DFT results

We ran LDA (VWN) on alpha-zirconium chloronitride (Pmmn) and found that its theoretical bandgap is 1.8 eV. Experimentally, ZrNCl (R-3m) has a band gap of 2.5 eV. We ran PBEsol on Cd3S2Se (P2/m) (-2.4% biaxial strain in the (001) plane, other dimensions held) and found that its theoretical bandgap is 0.0 eV. When CaLiSb (P4/nmm) (+3% biaxial strain in the (001) plane, other dimensions held) is calculated with HSE06, the theoretical bandgap is 1.6 eV. We ran WC on HfTiO4 (hafnium titanate) (P2_1/c) and found that its theoretical bandgap is 2.1 eV. In the lab, HfTiO4 (orthorhombic, Pbcn) shows an optical gap of 3.42 eV (nanostructure, nanocrystalline sputtered film, allowed indirect transition, optical transmission). We ran PBE on LaY2TiO6 (P3m1) and found that its theoretical bandgap is 0.0 eV. When LaAlO3 (I4/mcm) is calculated with LDA, the theoretical bandgap is 3.5 eV. As measured, LaAlO3 (amorphous) has a band gap of 5.6 eV. When CaHf2O6Sr (P4/mmm) is calculated with PBEsol, the theoretical bandgap is 3.7 eV. When AlGa7P8 (P3m1) is calculated with r2SCAN, the theoretical bandgap is 1.8 eV.